crystal; symmetry; system; measured; functional; remark; result
Br2 Cl4 Cs2 Se1; I4/mmm; -; -; MS2; -; computed band gap 2.41 eV
CdHgZn2Te4; R3m; -; -; GGA-PBEsol; doubtful; lattice thermal conductivity along the c axis at 300 K 1.298 W/(m K)
Ta2RuNiSn2; I-42d; -; -; HSE; -; computed band gap 0.65 eV
Al1 O4 W1; C2/m; -; -; r²SCAN; without LO-TO splitting; highest zone-center phonon frequency 895 cm-1
F6 Ni1 Pt1; R-3; -; -; HSEsol; -; "highest zone-centre vibration of the computed cell 655.9 cm⁻¹; largest spin moment on one atom 1.787 μB"
wolframite-type magnesium molybdate; P2/c; under biaxial strain of -3.6% in the (001) plane; unstrained MgMoO4 (C2/m): volume = 13.23 Å³/atom (293 K, diffraction); r²SCAN; -; volume 10.4 Å³/atom
magnesium niobate (MgNb2O6); C2/m; -; -; GGA-PBEsol; -; bulk modulus 112 GPa
Co4 Fe1 Mn1; P3m1; -; -; GGA-PBEsol; -; lowest optical phonon at the zone centre (negative if imaginary) 80.11 cm⁻¹
Al2 As1 Ga1 P2; Imm2; -; -; LDA; -; formation energy -0.49 eV/atom
Sc3Ag2Zn; P4/mmm; -; -; MS-PBEl; -; density of states within about 0.2 eV of the Fermi level 0.708 states/eV per atom
Ta3W2Co; P4/mmm; -; -; HSE; -; volume 15.9 Å³/atom
V4C2PS; P-6m2; -; -; HSE; doubtful: it includes the strain energy of another functional's geometry; formation energy -0.83 eV/atom
Cs1 Rh1 Se2; P-3m1; -; -; GGA-PBEsol; -; bulk modulus 59 GPa
Ag5 Sn1; P2/m; -; -; r²SCAN; -; density of states within about 0.4 eV of the Fermi level 0.287 states/eV per atom
ordered Mg0.5Cd0.5S0.5Se0.5; Pmm2; pressurized to 0.5 GPa; -; HSE; -; computed smallest direct gap 2.664 eV
Al1 Cu1 O6 Si2; R32; -; -; r²SCAN; -; "density 4.886 g/cm³; mean distance to the nearest neighbour 1.791 Å; lattice constant a 4.807 Å; lattice constant c 12.37 Å; mean distance from the Al site to its 3 nearest neighbours 1.796 Å"